First-principles data

Q: What does DFT-r2SCAN give for Ge3Si in R3m?
A: The calculated largest E_g near the Fermi energy is 0.620 eV and the calculated ε(lowest unoccupied) − ε(highest occupied) is 0.620 eV.

Task: estimate the DFT-r2SCAN result for As incorporated on the Si sublattice (As_Si) in Ta6GeSi in Pm-3, cubic (on 1 of 4 sublattice sites).
Answer: substitution energy E_sub 0.26 eV

Q: What does WC give for In3P2As(11-20) surface in P3m1, trigonal (8.4 Å thick film) (remark: doubtful: it includes the strain energy of another functional's geometry)?
A: The specific surface energy is 0.61 J m-2.

Q: What does DFT-PBE give for Re incorporated on the W sublattice (Re_W) in W2B in I4/mcm, tetragonal (25% Re doping, -2% biaxial strain in the (001) plane)?
A: The electronic density of states near the Fermi level (within about 0.4 eV) is 0.564 states/eV per atom.

As measured, Sr (fcc, Fm-3m) has a band gap of 0 eV (a metal, no gap).
Q: What does DFT-r2SCAN give for hcp Sr?
A: The calculated energy band gap is 0.00 eV.

Task: estimate the DFT-r2SCAN result for MoSi2-type Au2Al(001) surface in I4/mmm, tetragonal (8.8 Å thick film) (remark: doubtful).
Answer: electronic density of states near the Fermi level (within about 0.2 eV) 0.309 states/eV per atom

In the lab, the (110) surface of InP (F-43m) shows an electron affinity of 4.4 eV ((110) face, derived from the photoelectric threshold).
Task: estimate the PBEsol+D3(BJ) result for InP(110) surface (12.5 Å thick film).
Answer: conduction band minimum below the vacuum level 4.12 eV

Q: What does vdW-DF-C09 give for AlLaCaO4(100) surface in I4mm, tetragonal (7.4 Å thick film)?
A: The IP is 4.81 eV.

Q: What does DFT-PBE give for Nb2AsP in Pc?
A: The a-axis length is 4.826 Å, the unit cell dimension b is 4.826 Å, the unit cell dimension c is 6.277 Å, the density ρ is 7.176 g/cc, the average distance from each atom to its closest neighbor is 2.570 Å and the angle between the a and c axes of the conventional cell is 112.6 degrees.

Q: What does PBE0@PBE give for beta-Ge3N4(0001) surface in P63/m, hexagonal (6.2 Å thick film)?
A: The calculated energy band gap is 2.93 eV.

Task: estimate the DFT-PBE result for a (001) film of CuAl5 (about 13 Å thick ({111} on the underlying cubic axes)).
Answer: electronic density of states near the Fermi level (within about 0.2 eV) 0.379 states/eV per atom

Task: estimate the DFT-PBEsol result for AlZnPdSc(110) surface in F-43m, cubic (9.0 Å thick film).
Answer: electronic density of states near the Fermi level (within about 0.2 eV) 0.619 states/eV per atom

Task: estimate the DFT-PBE result for a (11-20) film of TaN (about 9 Å thick, with W for the outermost Ta).
Answer: average distance from each atom to its closest neighbor 2.150 Å, thickness excluding van der Waals radii 7.098 Å and distance from a substituted site to the nearest host atom in the film 2.046 Å

Q: What does DFT-r2SCAN give for Rb2SiF6(110) surface in Fm-3m, cubic (9.1 Å thick film)?
A: The IP is 8.52 eV.

Q: What does DFT (LDA) give for As incorporated on the Te sublattice (As_Te) in SnPbSTe in R3m, rhombohedral (on 1 of 7 sublattice sites)?
A: The calculated ε(lowest unoccupied) − ε(highest occupied) is 0.000 eV.

Q: What does MACE-MPA-0 (machine-learned potential) give for Al incorporated on the Ge sublattice (Al_Ge) in GeSiO4 in P21212, orthorhombic (on 1 of 4 sublattice sites)?
A: The substitution energy E_sub is -2.62 eV.